formula & symmetry & case & method & remark & result & expt. \\
\hline
Y3ScC2Te2 & P3m1, trigonal & on the lattice of Y3ScC2Se2 & r2SCAN meta-GGA & - & density of states within about 0.2 eV of the Fermi level 0.112 states/eV per atom & - \\
Mo2CSi & P63/mmc, hexagonal & on the lattice of Ti2CSi & HSE06 hybrid DFT & without LO-TO splitting & top optical phonon 610 cm⁻¹ & - \\
SrZnSO5 & C2/c, monoclinic & - & HISS & - & lowest optical phonon at the zone centre (negative if imaginary) -234.0 cm⁻¹ & - \\
CaMnSi2O6 & R-3, rhombohedral & -2% uniaxial strain along [11-20] & HSE06 hybrid DFT & without LO-TO splitting & top optical phonon 1102 cm⁻¹ & - \\
PdCu4Sb & F-43m, cubic & +2.25% shear strain between [001] and [110] & BEEF-vdW & - & density of states within about 0.2 eV of the Fermi level 0.420 states/eV per atom; energy relative to the unstrained cell 0.736 meV/atom; shear stress 0.751 GPa & - \\
KGdPo2 & P63/mmc & - & r2SCAN meta-GGA & - & hole mass (harmonic mean over directions) 0.304 m_e; shear modulus (Hill average) 15.43 GPa; Young's modulus (Hill average) 38.61 GPa; elastic constant C11 48.27 GPa; elastic constant C12 16.77 GPa; elastic constant C13 15.16 GPa & - \\
chalcopyrite CdSnSb2 & - & +1.2% biaxial strain in the (100) plane & DFT (PBEsol) & - & energy relative to the unstrained cell 1.489 meV/atom; mean in-plane stress, positive in tension 0.585 GPa & - \\
NiAs-type barium monoxide & - & +1% biaxial strain in the (10-10) plane & PET-OMAD-S+D3(BJ) (machine-learned potential) & without LO-TO splitting & top optical phonon 424 cm⁻¹ & unstrained BaO (Fm-3m): highest zone-centre phonon 146 cm⁻¹ (infrared TO mode) \\
La7GaO12 & P1, triclinic & - & SevenNet-l3i5 (machine-learned potential) & doubtful: the cell and its end members may not have kept one structure & energy of mixing from La2O3 and Ga2O3 in the Pbcn structure 29.59 meV/atom & - \\
Zr2Pt3In2 & R-3m, rhombohedral & - & HSE06 hybrid DFT & - & density of states within about 0.2 eV of the Fermi level 0.388 states/eV per atom & - \\
MgVO3 & Cmcm, orthorhombic & +0.8% biaxial strain in the (100) plane & HSE06 hybrid DFT & - & theoretical band gap 4.0 eV & - \\
SrAlGaGe2 & I-4m2 & - & optB86b-vdW & - & density of states within about 0.2 eV of the Fermi level 0.266 states/eV per atom & - \\
SnB2TiO6 & R-3, rhombohedral & - & r2SCAN meta-GGA & - & theoretical band gap 2.2 eV & - \\
LiScAlBiO6 & R3, rhombohedral & +3% uniaxial strain along [1-100] & DD-r²SCANH & - & theoretical smallest direct gap 3.420 eV & - \\
K2TiNbO6 & Fm-3m & - & DFT-LDA & - & energy of formation -2.8 eV per atom & - \\
Mg4Cu3In & P4/mmm & - & DFT (PBEsol) & - & density of states within about 0.2 eV of the Fermi level 0.280 states/eV per atom & - \\
Pt2CuAl & P4/mmm, tetragonal & - & HSE12 & - & density of states within about 0.2 eV of the Fermi level 0.147 states/eV per atom & - \\
Pd9InSb2 & P-3m1 & - & HSE06 hybrid DFT & - & density of states within about 0.4 eV of the Fermi level 0.256 states/eV per atom & - \\
Sn2Pb2S3Se & Pmmm, orthorhombic & - & WC & - & highest zone-centre vibration of the computed cell 213.3 cm⁻¹ & - \\
Pt3Rh & Pm-3m & - & HSE06 hybrid DFT & - & lowest optical phonon at the zone centre (negative if imaginary) 131.8 cm⁻¹ & - \\
Lu3C & Immm & - & r2SCAN meta-GGA & - & volume 23 Å³ per atom & - \\
ScHf2NbO8 & I-4, tetragonal & - & r2SCAN meta-GGA & - & hole mass (harmonic mean over directions) 1.835 m_e & - \\
RaSrSTe & R3m, rhombohedral & - & HSE06 hybrid DFT & - & mean electron mass 0.41 electron masses & - \\
Ti2Al & Cmcm & on the lattice of V2Al & r2SCAN meta-GGA & - & net moment 0.5 μB per atom & - \\